Computed values

PBEsol predicts that half-Heusler MgPdSb has a unit cell dimension a of 6.267 Å, a ρ of 6.814 g cm⁻³ and an avg. NN distance rNN of 2.714 Å. Measurements on it find a = 6.284 Å (polycrystal, powder XRD).

PBEsol gives NiCu2Zn in P4/mmm a c13 of 138.7 GPa, a c33 of 229.1 GPa, a c44 of 104.6 GPa, a Hill-averaged Poisson ratio of 0.312, a polycrystalline longitudinal sound velocity of 5.396 km s⁻¹ and a speed of sound (shear waves, polycrystal) of 2.822 km s⁻¹.

mBJ gives β-NaN3 a mh* (harmonic average over directions) of 2.886 mₑ.

PBEsol predicts that Nowotny–Juza LiZnP (-0.5% uniaxial strain along [001]) has a ρ of 3.746 g cm⁻³, an avg. NN distance rNN of 2.459 Å, a minimum first-shell distance around Zn of 2.459 Å, a maximum distance from Zn to its first-shell neighbors of 2.459 Å and an average strain perpendicular to the loading direction of 0.111 %.

PET-MAD-S 1.6 (machine-learned potential) gives NaZnSb in P4/nmm (at 1 GPa) a cell volume per atom of 23.3 Å³/atom. Measurements on NaZnSb (P4/nmm) at ambient pressure find a volume of 24.61 Å³/atom (diffraction).

PET-OMat-S (machine-learned potential) predicts that θ-TaN in P-6m2 (+1.5% uniaxial strain along [1-100]) has a wavenumber of the lowest-lying optical phonon at the Brillouin zone centre (negative if imaginary) of 487.3 cm-1.

PET-OMAD-S (machine-learned potential) predicts that TiCu2Al in Fm-3m (at 8 GPa) has a cell volume per atom of 12.5 Å³/atom. As measured, TiCu2Al (Fm-3m) at ambient pressure has a volume of 13.66 Å³/atom (diffraction).

PBEsol gives rock-salt HfN in Fm-3m a D(E) averaged from about 0.2 eV below to about 0.2 eV above EF of 0.300 states/eV per atom, a mean Fermi velocity ⟨vF⟩ of 11.01 10⁵ m/s, a G_VRH of 171.2 GPa, a Hill Young's modulus EH of 429.6 GPa, a c11 of 650.3 GPa and a c12 of 112.6 GPa. When it is measured, the shear modulus is 174 GPa (rock salt), the Young's modulus is 420 GPa (ceramic, 298 K, stoichiometric, porosity unknown), the C11 is 679 GPa (295 K, neutron scattering) and the C12 is 119 GPa (295 K, neutron scattering).